Computed values

DD-r2SCANH predicts that MgCdZn2S4 (P-42m) (+1% biaxial strain in the (001) plane) has a calculated lowest direct band-gap energy E_dir of 3.753 eV.
DFT (r2SCAN) predicts that TaWMoC3 (R3) has an a-axis lattice constant of 5.113 Å, a c lattice constant of 8.531 Å, a density of 12.82 g/cm3 and a mean NN distance of 2.206 Å.
WC predicts that VPd3 (Fmmm) has a magnetic moment per atom of 0.12 Bohr magnetons per atom.
HSE12s gives Ti6Zn2AlIn3 (I4mm) a volume per atom of 17.3 A^3/atom.
DFT (r2SCAN) predicts that Mg3MoP4 (Pmn21) (uniaxial strain ∥ [100]: +1%) (remark: without LO-TO splitting) has a highest phonon wavenumber at q = 0 (without LO–TO splitting) of 426 cm-1.
DFT (r2SCAN) predicts that platinum manganese (P4/mmm) has a magnetic moment per atom of 0.00 Bohr magnetons per atom.
DFT-PBEsol gives MnCo2Ge (Fm-3m) (uniaxial strain ∥ [111]: -0.8%) a near-Fermi-level density of states (DOS, window half-width ≈ 0.2 eV) of 0.316 states/eV per atom, a mean magnitude of the group velocity on the Fermi surface of 5.106 10⁵ m/s, a spin polarisation near the Fermi level of 97.44 %, a largest on-site spin moment of 2.978 μ_B, an E_strain of 0.826 meV/atom and a uniaxial normal stress (compression negative) of -2.976 GPa. Experiment gives unstrained MnCo2Ge (Fm-3m) an ordered moment of 3.25 μB (for Mn, XMCD).
hybrid DFT (HSE06) predicts that Ga4NAs2Sb (I-42m) (0.5 GPa) has a calculated band gap of 1.07 eV.
DFT (r2SCAN) gives PtRh (P-6m2) a density of 16.94 g/cm3, a mean NN distance of 2.722 Å, an a-axis lattice constant of 2.722 Å, a c lattice constant of 4.552 Å and an average Pt-site bond length (12 nearest neighbors) of 2.744 Å.
r2SCAN+SOC predicts that Cd4BiTeSBr (I-4m2) has a volume per atom of 26.3 A^3/atom.
PET-OMAD-S (machine-learned potential) predicts that Mg2CdZnS4 (I-42m) has a formation energy per atom of -1.07 eV atom⁻¹.
r2SCAN+D3(BJ)-ATM predicts that NaLiGeF6 (P312) has a static dielectric constant ε_0 of 4.7.
PET-OMAD-S (machine-learned potential) gives Ba2SbCl (R-3m) an isotropic shear modulus μ (Hill approximation) of 12.86 GPa, a Young's modulus (Voigt–Reuss–Hill average) of 32.50 GPa, an elastic stiffness constant C11 of 46.40 GPa, an elastic stiffness constant C12 of 21.52 GPa, an elastic stiffness constant C13 of 14.96 GPa and an elastic stiffness constant C33 of 24.74 GPa.
DFT-PBEsol gives Ba2WMoO8 (I-4) a formation energy per atom of -2.65 eV atom⁻¹.
rVV10 gives Sn3CuO4 (Amm2) a formation energy per atom of -1.19 eV atom⁻¹.
DFT (r2SCAN) predicts that FrKBr2 (R-3m) (using the FrKI2 cell parameters) has a lowest zone-center optical phonon frequency (negative if imaginary) of 33.29 cm-1.
r2SCAN+SOC gives Zn3CdIn2P2N8 (P1) a volume per atom of 12.0 A^3/atom.
DFT (r2SCAN) gives Ga6N2P3As (P3m1) (+3% equibiaxial strain in (0001)) a lowest zone-center optical phonon frequency (negative if imaginary) of 47.15 cm-1.
r2SCAN-L predicts that Pb3TeSe8 (R-3m) (remark: doubtful: it includes the strain energy of another functional's geometry) has a formation energy per atom of -0.09 eV atom⁻¹.
r2SCAN+D3(BJ) predicts that CsRbNa2Cd2O4 (Cm) has a formation energy per atom of -1.33 eV atom⁻¹.
DFT-PBEsol gives Ba2AlO3Br (P4/nmm) a static dielectric constant ε_0 of 13.4.
SevenNet-l3i5 (machine-learned potential) gives HfZrNi2 (Amm2) (remark: without LO-TO splitting) a highest phonon wavenumber at q = 0 (without LO–TO splitting) of 192 cm-1.
optB88-vdW predicts that Ag5Pd (P-62m) (remark: doubtful: it includes the strain energy of another functional's geometry) has a formation energy per atom of -0.03 eV atom⁻¹.
DFT-PBEsol predicts that Mg3PtCu2 (P4/mmm) has a near-Fermi-level density of states (DOS, window half-width ≈ 0.2 eV) of 0.317 states/eV per atom, an orientationally averaged unscreened plasma frequency of 7.370 eV, a basal-plane Drude plasma energy ħω_p of 7.626 eV, a Drude ħω_p (c-axis component) of 6.831 eV, a direction-averaged ρλ of 8.971 10⁻¹⁶ Ω m² and a ρ_0λ within the basal plane of 8.155 10⁻¹⁶ Ω m².
AFQMC predicts that Ba2SeS2 (C2/m) has a crystal binding energy relative to isolated atoms of 4.351 eV atom⁻¹.
DFT-PBEsol gives Lu2HfZrN2O4 (C2) a formation energy per atom of -2.80 eV atom⁻¹.
r2SCAN+D3(BJ)-ATM predicts that LaSc2Zn (P4/mmm) has a volume per atom of 24.3 A^3/atom.
DFT (r2SCAN) gives Ti3Ir (Immm) (remark: without LO-TO splitting) a highest phonon wavenumber at q = 0 (without LO–TO splitting) of 300 cm-1.
optB88-vdW gives ordered RuAl0.75In2.25 (P1) (remark: doubtful: it includes the strain energy of another functional's geometry) an alloy formation enthalpy from the P42/mnm parent compounds RuIn3 and RuAl3 of 35.20 meV/atom.
PBEsol+D3(BJ) predicts that ordered InSe0.25S0.75 (Cm) has a volume per atom of 25.5 A^3/atom.
DFT (r2SCAN) gives SnGe4Si (P3m1) (remark: without LO-TO splitting) a highest phonon wavenumber at q = 0 (without LO–TO splitting) of 391 cm-1.
DFT (LDA) predicts that KNaLi2Se2 (P4mm) (remark: doubtful: it includes the strain energy of another functional's geometry) has a formation energy per atom of -1.22 eV atom⁻¹.